crystal  symmetry  system  theory  remark  result  expt.
Cd2HgS2Se  P1, triclinic  -  PET-OMAD-S (machine-learned potential)  -  minimum optical phonon frequency ω_min at the Γ point (imaginary modes negative) 29.63 cm-1  -
SSe2Sn3Te3  P3m1, trigonal  -  rVV10  -  formation enthalpy -0.18 eV atom⁻¹  -
MgO3Zn2  I4/mmm, tetragonal  -0.8% biaxial strain parallel to (001)  rigid-ion Morse (force field)  -  strain energy per atom 1.308 meV per atom; direction-averaged in-plane stress σ_ip (positive for tension) -2.896 GPa  -
Al4Sn  I4/m, tetragonal  -  MACE-MPA-0 (machine-learned potential)  -  average volume per atom 18.4 Å3/atom  -
Bi2O8Sr3  R-3m, rhombohedral  -  MS-B86bl  doubtful  orientationally averaged effective hole mass (harmonic average) 0.993 m₀  -
W  Pm-3n  +2.4% biaxial strain in the (110) plane, other dimensions held  r²SCAN  without LO-TO splitting  maximum zone-center phonon frequency (no LO-TO splitting) 225 cm-1  -
Ag4Si  I-42m  -  HSE06  -  elastic stiffness c33 142.3 GPa; elastic stiffness c44 49.65 GPa; ν_H 0.327  -
Al3As3InP  Pmm2, orthorhombic  -2% [010] uniaxial strain  DD-r²SCANH  -  theoretical E_gap 1.99 eV  -
NaLuRuH6  F-43m  -  r²SCAN  -  crystallographic density D_x 6.211 g/cc; nearest-neighbor distance averaged over all atoms 1.857 Å; lattice parameter a 6.884 Å; average distance from the Lu site to its 12 nearest neighbors 2.434 Å  -
AuBr4Tl  C2/m, monoclinic  -  r²SCAN+rVV10  without LO-TO splitting  maximum zone-center phonon frequency (no LO-TO splitting) 243 cm-1  -
AuGaTi  F-43m, cubic  -  PBEsol  -  Hill shear modulus 49.71 GPa; VRH Young's modulus 132.5 GPa; elastic stiffness c11 172.1 GPa; elastic stiffness c12 112.4 GPa; elastic stiffness c44 69.94 GPa  -
pyrite-type P2Pt  Pa-3, cubic  -  AM05  -  average volume per atom 15.3 Å3/atom  volume = 15.40 Å³/atom (diffraction)
N5Ta2VZr2  P-6m2, hexagonal  -  SCAN  -  theoretical E_gap 0.00 eV  -
Al2AsSb  P-4m2, tetragonal  -1.2% biaxial strain parallel to (001)  HSE06  -  theoretical E_gap 1.36 eV  -
Al2I6Sn  R3, rhombohedral  -  rVV10  -  conduction-band effective mass 1.32 m₀  -
BeBrCl2Cs  Cc, monoclinic  +2.4% [100] uniaxial strain  PET-OMat-S (machine-learned potential)  -  strain energy per atom 0.869 meV per atom; uniaxial stress (tension positive) 0.325 GPa  -
AlNbO4  I-4m2, tetragonal  -  r²SCAN  -  average volume per atom 11.4 Å3/atom  -
CuInSe2  P3m1, trigonal  -  PET-OMAD-S (machine-learned potential)  -  average volume per atom 24.0 Å3/atom  CuInSe2 (I-42d): volume = 24.29 Å³/atom (diffraction)
PbTi5  Cmmm, orthorhombic  -  BEEF-vdW  -  near-Fermi-level density of states (DOS, window half-width ≈ 0.2 eV) 1.308 states/eV per atom  -
GdNbO4  I41/amd, tetragonal  at the lattice parameters of GdVO4  PBEsol+SOC  -  magnetization M 1.16 μ_B/atom  -
Br2CsFSn  P21/m, monoclinic  -  WC  -  formation enthalpy -1.75 eV atom⁻¹  -
C5TiW4  Amm2, orthorhombic  -  HSE06  -  average volume per atom 10.3 Å3/atom  -
Ge7Si4Sn  P1, triclinic  -  MACE-MPA-0 (machine-learned potential)  -  minimum optical phonon frequency ω_min at the Γ point (imaginary modes negative) 71.96 cm-1  -
CuNbAl2  P4/mmm  -  PBEsol  -  near-Fermi-level density of states (DOS, window half-width ≈ 0.2 eV) 0.275 states/eV per atom; ⟨v_F⟩ 5.840 10⁵ m/s; Hill shear modulus 91.96 GPa; VRH Young's modulus 228.3 GPa; elastic stiffness c11 248.4 GPa; elastic stiffness c12 97.53 GPa  -
AlGa3N3Sb  R3m, rhombohedral  -  PBEsol  -  B_0 121 GPa  -
Pt2S3Se3Ta  P3m1, trigonal  uniaxial [1-100] strain of -2.4%, laterally clamped  HSE12s  -  theoretical E_gap 0.00 eV  -
TaV2MoO6  R3  at 5 GPa  r²SCAN+rVV10  doubtful  average volume per atom 10.6 Å3/atom  -
GaNSr  P4/nmm, tetragonal  -2% [100] uniaxial strain  MACE-MPA-0 (machine-learned potential)  -  average volume per atom 19.1 Å3/atom  -
NaAg3ZrTe4  P-43m  -  r²SCAN  without LO-TO splitting  maximum zone-center phonon frequency (no LO-TO splitting) 232 cm-1  -
hexagonal Ni3Sn  -  +1.6% biaxial strain parallel to (0001)  r²SCAN  -  theoretical E_gap 0.00 eV  unstrained Ni3Sn (P63/mmc): band gap = 0 eV (a metal, no gap)
CuMn  P4/mmm, tetragonal  -  HSE06  doubtful: it relaxed to a cell whose proportions differ from the given one's by over 8%  average volume per atom 14.1 Å3/atom  -
CsLa2NaO4  P-6m2, hexagonal  -  MS-PBEl  -  average volume per atom 19.2 Å3/atom  -